[PBEsol] strontium tungstate (space group C2/c, No. 15), vanadium substitutional on Sr, 1-in-4 replacement (remark: doubtful: it relaxed to a cell whose proportions differ from the given one's by over 8%): calculated widest gap near the Fermi level = 2.985 eV, calculated gap between filled and empty levels = 0.698 eV
[HSE06] ScIn4GaN6 (space group P3), Ge substituting for In (site 1 of 2), 1 in 12: calculated widest gap near the Fermi level = 1.735 eV, calculated gap between filled and empty levels = 0.000 eV
[DSH] chalcopyrite CuBS2: calculated widest gap near the Fermi level = 3.147 eV, calculated gap between filled and empty levels = 3.147 eV; vs experiment: band gap 3.61 eV (powder, UV-Vis diffuse reflectance)
[DD-PBE0] α-cristobalite germanium dioxide, Rh substitutional on Ge, 1-in-8 replacement (remark: doubtful): calculated widest gap near the Fermi level = 4.151 eV; vs experiment: undoped GeO2 (rutile, P42/mnm): band gap 4.6 eV (single crystal, spectroscopic ellipsometry)
[HSE06] Rb4 S1 Se1 (space group P4/mmm, No. 123), Cl substitutional on S, 12.5% Cl doping: calculated widest gap near the Fermi level = 2.453 eV, largest spin moment on one atom = 0.003 μB
[HSE06] kesterite-type Cu2ZnGeTe4, Na substitutional on Zn, 1-in-4 replacement: calculated widest gap near the Fermi level = 0.641 eV, calculated gap between filled and empty levels = 0.000 eV
[HSE06] O9 Pb2 Sr1 Ti3 (space group Pm, No. 6), neutral Pb vacancy defect (site 1 of 2), 30-atom supercell: calculated widest gap near the Fermi level = 1.776 eV, calculated gap between filled and empty levels = 1.776 eV
[HSE06] Cd2 S5 Te2 Zn5 (space group R3m, No. 160): calculated widest gap near the Fermi level = 1.032 eV, calculated gap between filled and empty levels = 1.032 eV
[r2SCAN] Ag3 Ga1 In2 Se6 (space group C2, No. 5), Zn substitutional on In (site 1 of 3), 1-in-4 replacement: calculated widest gap near the Fermi level = 0.641 eV, calculated gap between filled and empty levels = 0.000 eV
[PBE0-1/3] Ga8 S4 Se1 Te3 (space group P1, No. 1), neutral Se self-interstitial, 32-atom supercell: calculated widest gap near the Fermi level = 2.563 eV, calculated gap between filled and empty levels = 2.563 eV
[HISS] strontium peroxide (space group Cmcm, No. 63), Ba substitutional on Sr, 12.5% Ba doping: calculated widest gap near the Fermi level = 5.314 eV, calculated gap between filled and empty levels = 5.314 eV
[HSE06] Sr2CoZnO2Se2 (space group Cm): calculated widest gap near the Fermi level = 3.040 eV, calculated gap between filled and empty levels = 3.040 eV, largest spin moment on one atom = 2.421 μB
[HSE06] B2 Cr1 Ga1 O6 (space group R-3, No. 148), neutral B vacancy defect, 40-atom supercell (remark: doubtful): calculated widest gap near the Fermi level = 2.243 eV
[r²SCAN+rVV10] kagome-staircase nickel orthovanadate, Co substitutional on vanadium, 1-in-4 replacement: calculated widest gap near the Fermi level = 0.523 eV, calculated gap between filled and empty levels = 0.000 eV; vs experiment: undoped Ni3V2O8 (Kagome staircase, commensurate antiferromagnetic state, Cmce): band gap 2.35 eV (single crystal, 1.6 K, optical absorption)
[MN12-SX] C3 Sc4 (space group I-43d, No. 220): calculated widest gap near the Fermi level = 1.163 eV, calculated gap between filled and empty levels = 1.163 eV
[DD-PBE0] chalcopyrite copper indium telluride, W substitutional on In, 10% W doping: calculated widest gap near the Fermi level = 0.327 eV, calculated gap between filled and empty levels = 0.327 eV, net spin moment of the cell = 1 μB, largest spin moment on one atom = 0.685 μB; vs experiment: undoped CuInTe2 (I-42d): band gap 0.95 eV